Q: What does PBEsol give for α-germanium(II) telluride (-2.4% (10-10) biaxial strain)?
A: The total energy per atom referenced to zero strain is 4.750 meV atom⁻¹ and the mean in-plane stress (negative in compression) is -1.597 GPa.

Task: estimate the r2SCAN result for rhodium diarsenide in P21/c.
Answer: Debye temperature from elastic wave velocities 431.0 K

Q: What does HSE06 give for ZrTaC2 in P4mm?
A: The DOS near E_F (about ±0.4 eV) is 0.217 states/eV per atom.

Q: What does HSE06 give for AuLiCuPSe4 in I-4?
A: The ΔE_f is -0.38 eV per atom.

Task: estimate the optB88-vdW result for Pd2Ga3 in P-3m1 (remark: doubtful: the pseudopotential, basis or grid may have caused an error; without LO-TO splitting).
Answer: ω_max(Γ) 216 cm-1

Task: estimate the MACE-MPA-0 (machine-learned potential) result for TaMoGe2Si2 in C2/m.
Answer: lowest optical phonon frequency at Γ (imaginary shown as negative) 129.3 cm-1

Task: estimate the vdW-DF3-opt2 result for NbPt in P4/mmm.
Answer: cell volume per atom 16.1 Å³/atom

Q: What does vdW-DF-C09 give for CdNi in R-3m?
A: The cell volume per atom is 15.0 Å³/atom.
Experiment gives CdNi (Fd-3m) a volume of 15.41 Å³/atom (293 K, diffraction).

Q: What does MACE-MPA-0 (machine-learned potential) give for gadolinium disilicate in C2/m (+1.5% (100) biaxial strain) (remark: without LO-TO splitting)?
A: The ω_max(Γ) is 1022 cm-1.

Q: What does PET-MAD-S 1.6 (machine-learned potential) give for TiGe in Immm?
A: The cell volume per atom is 16.7 Å³/atom.

Task: estimate the SevenNet-l3i5 (machine-learned potential) result for anti-CdI2-type dititanium monoxide (uniaxial strain ε = +1% along [1-100]).
Answer: total energy per atom referenced to zero strain 1.025 meV atom⁻¹ and tension-positive uniaxial stress 2.668 GPa

Task: estimate the BEEF-vdW result for AlSBr in C2/m.
Answer: cell volume per atom 30.1 Å³/atom